Simulation summary

According to r2SCAN meta-GGA, Ag2PbGeTe4 in Ama2 (-2.4% biaxial strain in the (001) plane) has a distance from Pb to its farthest first-shell neighbor of 3.919 angstrom and a relative change in the (001) interplanar spacing of 2.442 %. According to PBE+D3(BJ), Al₅As₄Sb in No. 119 ((001) plane strained biaxially by +0.5%) has an atomic volume of 24.1 A^3/atom. At the PET-OMat-S (machine-learned potential) level, CoInNiZr₂ in No. 65 shows a Hill shear modulus of 54.44 GPa and an isotropic Young's modulus in the Voigt–Reuss–Hill (VRH) scheme of 143.0 GPa. According to DFT (PBEsol), Hf2CSi in Pmc21 has a formation energy per atom of -0.45 eV per atom. According to DFT (PBEsol), PbSb₂Te₄ in No. 119 has a formation energy per atom of -0.06 eV per atom. At the MACE-MPA-0 (machine-learned potential) level, Cr₂MoO₉ in No. 123 shows a softest optical mode frequency at q = 0 (negative if unstable) of -382.7 cm⁻¹. At the PBEsol+D3(BJ) level, magnesium diiodide in No. 166 ((0001) plane strained biaxially by +3%) shows an atomic volume of 33.1 A^3/atom. In experiments on unstrained MgI2 (P-3m1), the volume is 34.18 Å³/atom (150 K, diffraction). According to PBE+D3(BJ), MoSeTe in No. 164 ((0001) plane strained biaxially by +2%) has a theoretical bandgap energy of 0.28 eV.